DFT results

With r2SCAN+D3(BJ), we obtain for AlGaS₂Se (Cmc2₁) (-1.6% biaxial strain in the (010) plane) a volume of 20.1 Å³/atom. Calculations on VSi₄ (Im3̄m) with PBEsol yield a volume of 15.8 Å³/atom. Calculations on Zn2Cd2SSe2Te (Amm2) with r²SCAN yield a volume of 26.3 Å³/atom. Calculations on ZrTiZnGa (I4̄m2) with PET-OMat-S (machine-learned potential) yield a volume of 17.2 Å³/atom. Calculations on Ba₂TlNbO₆ (R3̄) (+0.8% uniaxial strain along [0001]) with MACE-MPA-0 (machine-learned potential) yield a volume of 15.7 Å³/atom. Calculations on Ti₆PtIn (Pm3̄) (at 1.5 GPa) with HISS yield a volume of 16.4 Å³/atom. With r2SCAN+D3(BJ), we obtain for C3H5N3O4 (Cc) a volume of 9.1 Å³/atom. As measured, it has a volume of 9.47 Å³/atom (173 K, diffraction). Calculations on HfZr2N (Cmmm) with r²SCAN yield a volume of 17.8 Å³/atom. Calculations on lead disulfide (Pnma) with MACE-MPA-0 (machine-learned potential) (remark: doubtful: it relaxed to a cell whose proportions differ from the given one's by over 8%) yield a volume of 26.8 Å³/atom. With PET-OMAD-S (machine-learned potential), we obtain for SnPbMg₂Se₂Te₂ (P3m1) (-3% biaxial strain in the (0001) plane) a volume of 29.7 Å³/atom. With PET-MAD-S 1.6+D3(BJ) (machine-learned potential), we obtain for Ga7P2As3Sb2 (Cm) a volume of 23.3 Å³/atom. With WC, we obtain for Hf₂AlO (P6₃/mmc) a volume of 15.3 Å³/atom. With r2SCAN+D3(BJ), we obtain for NbSn₂Se₂S₄ (C2/m) a volume of 23.4 Å³/atom. Calculations on Pb₄Sn₃S₆Se (Cm) with SevenNet-0 (machine-learned potential) yield a volume of 26.9 Å³/atom. With PBEsol, we obtain for Pd₃Ni₁₃ (P6̄m2) (at 10 GPa) a volume of 10.8 Å³/atom. With MACE-MPA-0 (machine-learned potential), we obtain for tetragonal Mo2B (I4/mcm) (+3% biaxial strain in the (100) plane) a volume of 12.5 Å³/atom. When unstrained Mo2B (I4/mcm) is measured, the volume is 12.15 Å³/atom (diffraction).